{"compound": "YScTl2S4", "space_group": "P2/m", "method": "LDA (VWN)", "calculated minimum vertical band gap [eV]": 1.156}
{"compound": "C6H8O2", "space_group": "C2/c", "system": "at 2 GPa", "method": "HSE06+D3(BJ)", "calculated minimum vertical band gap [eV]": 3.522}
{"compound": "Y3Sc3Al2N8", "space_group": "R3m", "system": "uniaxial strain ∥ [1-100]: -1.5%", "method": "HISS", "calculated minimum vertical band gap [eV]": 2.347, "total energy per atom referenced to zero strain [meV/atom]": 2.550, "uniaxial stress (+ tensile, − compressive) [GPa]": -4.764}
{"compound": "orthorhombic germanium selenide", "system": "uniaxial strain ∥ [010]: -1.5%", "method": "r²SCAN", "calculated minimum vertical band gap [eV]": 0.928, "measured": "unstrained GeSe (orthorhombic layered, Pnma): smallest direct gap 1.21 eV (300 K, photoreflectance)"}
{"compound": "C6H10O3", "space_group": "P32", "system": "at 6 GPa", "method": "HSE06+D3(BJ)", "calculated minimum vertical band gap [eV]": 6.154}
{"compound": "α-SnSe", "space_group": "Pnma", "method": "r²SCANh", "calculated minimum vertical band gap [eV]": 1.555, "measured": "smallest direct gap 1.06 eV (orthorhombic layered, single crystal, 300 K, spectroscopic ellipsometry)"}
{"compound": "NaSnF2I", "space_group": "P21/m", "method": "HSE", "calculated minimum vertical band gap [eV]": 3.899, "hole effective mass mh* harmonically averaged over directions [m0]": 1.320}
{"compound": "corundum-type Mg4Ta2O9", "space_group": "P-3c1", "system": "at 12 GPa", "method": "HSE", "calculated minimum vertical band gap [eV]": 5.997}